1. PtAg3 (space group Pm-3m): EAM (force field) volume 15.9 Å³/atom
2. CaIrPtSiGe (space group Pmm2), 1 + 1 superlattice: PBEsol volume 17.4 Å³/atom
3. cubic GdIr3C (space group Pm-3m): PBEsol volume 14.6 Å³/atom
4. Ba2Sr3Pt (space group Immm): MACE-MPA-0 (machine-learned potential) volume 49.8 Å³/atom
5. orthorhombic MnFeCo2Si2 (space group Pmc2_1), superlattice with 1/1 periodicity: PBEsol volume 11.2 Å³/atom
6. tetragonal Fe2RuRhPt2 (space group P4mm), superlattice with 1/1 periodicity: LDA (remark: not the ground state) volume 12.8 Å³/atom
7. A15 Mo3Ga: PBEsol volume 14.8 Å³/atom; vs measured: volume = 15.05 Å³/atom (2 K, diffraction)
8. hexagonal close-packed columbium: PBEsol volume 18.0 Å³/atom; vs measured: Nb (Im-3m): volume = 18.07 Å³/atom (diffraction)
9. trigonal PtSeS (space group P3m1): r2SCAN+D3(BJ) volume 19.6 Å³/atom
10. orthorhombic Ta2NiRh (space group Pmm2), superlattice with 3/3 periodicity: MACE-MPA-0 (machine-learned potential) volume 15.2 Å³/atom
11. monoclinic Ti2PdIrSiGe (space group Pm), superlattice with 1/1 periodicity: PBEsol volume 14.7 Å³/atom
12. orthorhombic Pb2HfZrO6 (space group Amm2), superlattice with 2/2 periodicity: MACE-MPA-0+D3(BJ) (machine-learned potential) volume 14.7 Å³/atom
13. tetragonal germanium disulphide (space group I-42d): rSCAN volume 24.0 Å³/atom; vs measured: volume = 22.88 Å³/atom (diffraction)
14. monoclinic Cs2HfF4Br2 (space group C2/m): PBEsol volume 27.7 Å³/atom
15. TiGaRuIr (space group R-3m), 2 + 2 superlattice: SevenNet-l3i5 (machine-learned potential) volume 14.5 Å³/atom
16. tetragonal RuCoCuAl (space group P4mm): PBEsol volume 12.1 Å³/atom
17. tetragonal Ta4WRu3 (space group P4/mmm): OFR2 volume 15.8 Å³/atom
18. orthorhombic HfZrTi2Ir2 (space group Pmma), superlattice with 2/2 periodicity: GAM volume 17.5 Å³/atom
19. rhombohedral K2FeRuO6 (space group R-3m), superlattice with 2/2 periodicity: r2SCAN volume 11.6 Å³/atom
20. tetragonal Nb6TlIn (space group P-4m2), superlattice with 2/2 periodicity: r2SCAN volume 18.8 Å³/atom
21. LaYScGaC (space group Pmm2), 2 + 2 superlattice: r2SCAN volume 22.8 Å³/atom
22. Hf4Co2NiPd (space group Pmm2), 2 + 2 superlattice: PBEsol volume 16.0 Å³/atom
23. Ta3Nb3Te2 (space group R-3), 2 + 2 superlattice: HSE06 volume 18.1 Å³/atom
24. Ta5Ru (space group Cmmm): r2SCAN volume 17.1 Å³/atom
25. orthorhombic Ni2CuSn (space group Amm2): PET-OMat-S (machine-learned potential) volume 13.3 Å³/atom; vs measured: Ni2CuSn (Fm-3m): volume = 13.05 Å³/atom (diffraction)
26. orthorhombic Ag2SiSTe2 (space group Cmc2_1): PET-OMat-S (machine-learned potential) volume 27.5 Å³/atom
27. MgZnS2 (space group P3m1), 2 + 2 superlattice: PBEsol volume 20.8 Å³/atom
28. post-perovskite calcium iridate: PBEsol (remark: doubtful) volume 11.1 Å³/atom; vs measured: volume = 11.31 Å³/atom (293 K, diffraction)
29. monoclinic CaLaCu2Si2Ge2 (space group Cm), superlattice with 2/2 periodicity: HISS volume 18.9 Å³/atom
30. orthorhombic MgIrRuCoC (space group Pmm2), superlattice with 2/2 periodicity: PBEsol volume 12.1 Å³/atom
31. orthorhombic CrFePt6 (space group Pmma), superlattice with 2/2 periodicity: PET-OMat-S (machine-learned potential) volume 14.9 Å³/atom
32. tetragonal TiNi2Si2 (space group I4/mmm): r2SCAN volume 12.7 Å³/atom